Simulation summary

r²SCAN+rVV10 predicts that Br2 Ca1 I1 Na1 (Cmcm) has an energy relative to the most stable decomposition products of 33 meV/atom.

PBEsol, Reuss's bound at 300 K predicts that molybdenum monophosphide (MoP) (P-6m2) has a Reuss-averaged bulk modulus at 300 K (PBEsol) of 227 GPa. Experiment gives it a bulk modulus of 213 GPa (WC-type hexagonal, powder, 300 K, high-pressure synchrotron XRD).

r²SCAN gives Ge1 Ni8 Si7 Ta8 (Pm) a formation energy from the elements of -0.68 eV atom⁻¹.

PET-OMAD, anharmonic (SCPH), static frequency at 300 K (on a structure that the potential relaxed and DFT didn't) gives caesium calcium bromide (CsCaBr3) (Pm-3m) (temperature: 300) a static frequency of the lowest-lying zone-centre optic mode at 300 K by SCPH with a machine-learning interatomic potential of 37 cm-1.

HSE gives SiP2OF2 (P1) a computed band gap Eg of 1.54 eV.

HSE06+D3 predicts that BaZnBO3 (R-3m) has a computed band gap Eg of 3.57 eV.

HSE predicts that Cr1 La1 S4 Sr1 (I4mm) has a computed band gap Eg of 2.10 eV.

r²SCAN+rVV10 predicts that C2 Mo2 Sc1 Zn5 (R-3m) has a net magnetization of 0.00 μB per atom.

r²SCAN predicts that H3 Li1 Ni1 (Pm-3m) has an electron-phonon resistivity at 300 K of 3.6 μΩ cm.

HSE predicts that NaLiB2C2N2H6 (P-3m1) (remark: without LO-TO splitting) has a highest Γ-point phonon frequency of 2536 cm-1.

rev-vdW-DF2 gives As2Te3 (P63mc) a volume per atom of 28.4 A^3/atom. Experimentally, As2Te3 (C2/m) has a volume of 28.47 Å³/atom (diffraction).

r²SCAN+rVV10 predicts that Bi2 Li3 Pt2 (R3m) has a solar absorptance αs (flat surface) of 36 % and a principal plasma energy ratio ħω_p,mid/ħω_p,max of 1.

r²SCAN+rVV10 predicts that Cd2 P2 Sr2 Te1 (R-3m) has a mass per unit volume of 5.15 g/cm^3, an energy relative to the most stable decomposition products of 22 meV/atom and a cohesive energy Ec of 3.40 eV atom⁻¹.

r²SCAN gives W4Tc (I4/m) a mass per unit volume of 17.74 g/cm^3, an energy relative to the most stable decomposition products of 29 meV/atom, a cohesive energy Ec of 7.60 eV atom⁻¹ and a DOS at the Fermi level of 0.66 per eV per atom.

r²SCAN predicts that LaPd2Bi2 (P4/nmm) has a formation energy from the elements of -0.71 eV atom⁻¹.

rev-vdW-DF2 predicts that H4 K1 Na3 (Pm-3m) has a net magnetization of 0.00 μB per atom.